Calculated properties

CCo₂ in Pnnm, -2.4% uniaxial strain along [100] by DFT (r2SCAN) => lattice constant a 4.215 Å, lattice constant b 4.370 Å, lattice constant c 2.870 Å, density 8.159 g/cm³, mean distance to the nearest neighbour 1.872 Å, shortest distance from C to its first shell of neighbours 1.872 Å; vs measured: CCo2 (Pnnm): a = 4.447, b = 4.371, c = 2.897 Å (X-ray powder diffraction, on the paper's own axes); unstrained CCo2 (Pnnm): density = 7.67 g/cm³ (X-ray density)
CoPt8 in I4/mmm, at 5 GPa by DFT (r2SCAN) => lattice constant a 8.255 Å, lattice constant c 3.875 Å, density 20.37 g/cm³, mean distance to the nearest neighbour 2.701 Å, shortest distance from Co to its first shell of neighbours 2.711 Å, longest distance from Co to its first shell of neighbours 2.716 Å